Simulation summary

Formula & Space group & Case & measured & Functional & Remark & Result \\
\hline
trigonal Cd3Zn3S2Se4 & P3m1 & -0.8% [1-100] uniaxial strain & - & HSE06 & - & average volume per atom 25 Å^3/atom \\
In4AlP4Sb & Imm2 & +0.75% uniaxial strain along [010] & - & PBEsol & - & average volume per atom 26 Å^3/atom \\
monoclinic Gd2Si2O7 & C2/m & biaxial ε∥ = +0.75%, (100) plane & - & r2SCAN+SOC & - & largest on-site spin moment 6.732 Bohr magnetons; magnitude of the largest atomic orbital magnetic moment 0.004 Bohr magnetons \\
In2Al2P3N & Pmm2 & - & - & r2SCAN & - & average volume per atom 20 Å^3/atom \\
hexagonal IrZnIn2 & P63/mmc & - & - & PET-OMAD-S (machine-learned potential) & - & average volume per atom 18 Å^3/atom \\
TlAlPAs & P-4m2 & - & - & r2SCAN & - & average volume per atom 25 Å^3/atom \\
trigonal HfNb2Se6 & P-31m & - & - & HSE06+D3(BJ) & - & average volume per atom 21 Å^3/atom \\
4Hb-TaS2 & - & biaxial ε∥ = -1%, (0001) plane & unstrained TaS2 (2s, P63/mmc): density 6.93 g/cm³ (x-ray); unstrained TaS2 (4Hb, P63/mmc): a = 3.332, c = 23.62 Å & r2SCAN+D3(BJ) & - & lattice parameter along the a axis 3.308 Å; cell length c 23.85 Å; ρ_calc 7.203 g cm⁻³; average nearest-neighbour interatomic distance 2.457 Å; shortest S nearest-neighbour distance 2.453 Å; distance from sulfur to the furthest atom in its first coordination sphere 2.461 Å \\
orthorhombic HfTaNi4Si4 & Cmmm & - & - & optPBE-vdW & - & density of states within about 0.2 eV of the Fermi energy 0.557 states/eV per atom \\
trigonal Mg3Sb2 & P-3m1 & - & - & HSE06 & - & calculated minimum direct band gap 1.741 eV \\
monoclinic BaSrCdB2O6 & Cm & - & - & SCAN & - & electron band mass 0.46 m_e \\
rhombohedral WTe3Se8 & R-3m & - & - & rVV10 & - & min. optical phonon freq. at Γ (imag. as negative) 44.55 cm⁻¹ \\
trigonal Ni4BiP3Te4 & P3m1 & - & - & rVV10 & - & density of states within about 0.4 eV of the Fermi energy 0.540 states/eV per atom; G_VRH 13.83 GPa; isotropic Young's modulus in the Voigt–Reuss–Hill (VRH) scheme 37.73 GPa; c11 82.39 GPa; c12 38.83 GPa; c13 32.30 GPa \\
rhombohedral GaS & R-3m & - & GaS (P63/mmc): volume 21.57 Å³/atom (diffraction) & PBEsol+D3(BJ) & - & average volume per atom 21 Å^3/atom \\
rhombohedral V2SbS & R3m & - & - & r2SCAN & - & density of states within about 0.2 eV of the Fermi energy 1.107 states/eV per atom; Fermi-surface average of vF 2.496 10⁵ m/s; free-carrier plasma energy averaged over all directions 3.830 eV; intraband plasma frequency ωp (E ∥ ab) 4.240 eV; Drude plasma energy ħω_p along the c axis 2.836 eV; (ρλ)_avg over directions 10.10 10⁻¹⁶ Ω m² \\
tetragonal ordered Ge0.375Si0.625 & I-42m & - & - & SevenNet-0 (machine-learned potential) & without LO-TO splitting & maximum zone-center phonon frequency (no LO-TO splitting) 375 cm⁻¹ \\